Simulation summary

| Formula | Symmetry | System | Theory | Remark | Result | measured |
|---|---|---|---|---|---|---|
| InGa3As2Sb2 | Amm2 | biaxially strained by +4.5% in the (010) plane, cell otherwise fixed | r²SCAN | - | strain energy per atom 41.46 meV/atom; mean in-plane normal stress in the tension-positive convention 4.958 GPa | - |
| NiAu2CdZn4 | R-3m | - | MS2 | - | density of states N(E) averaged over approximately EF ± 0.2 eV 0.310 states/eV per atom | - |
| HgAg3 | Pm-3m | - | GGA-PBE | without LO-TO splitting | highest optical phonon frequency at Γ 133 cm^-1 | - |
| W3MoIr2Cu2 | Pm | -1.5% isotropic strain within the (010) plane | GGA-PBEsol | - | density of states N(E) averaged over approximately EF ± 0.2 eV 0.688 states/eV per atom; strain energy per atom 12.44 meV/atom; mean in-plane normal stress in the tension-positive convention -9.456 GPa | - |
| HfTi3O8 | Cmmm | +1.5% isotropic strain within the (010) plane | HSE | - | calculated min. direct gap 3.547 eV | - |
| CuPt-ordered In2AsSb | - | - | optB88-vdW | - | mean atomic volume 33.5 Å³/atom | - |
| Sn2GeMgO4 | - | 2D sheet, uniaxial strain εxx = +1.6%, x ∥ shortest lattice vector | HSE06@PBE | - | calculated min. direct gap 3.288 eV | - |
| MgCd3S2Se2 | Cm | -3% isotropic strain within the (001) plane | r²SCAN | - | electron effective mass m* 0.16 m₀ | - |
| tetrataenite (NiFe) | - | - | EAM (force field) | - | mean atomic volume 11.3 Å³/atom | volume = 11.49 Å³/atom (diffraction) |
| PdIr | R-3m | +2.4% isotropic strain within the (0001) plane | PW91 | doubtful: the average over energy may be far from the value at the Fermi level itself, and can even change the other way | density of states N(E) averaged over approximately EF ± 0.2 eV 1.181 states/eV per atom | - |
| zinc-blende CdTe | F-43m | - | LAK | without LO-TO splitting | highest optical phonon frequency at Γ 131 cm^-1 | highest zone-centre phonon = 141 cm⁻¹ (Raman scattering) |
| Ru2PtAgAl | I4mm | - | GGA-PBEsol | - | calculated energy band gap 0.00 eV | - |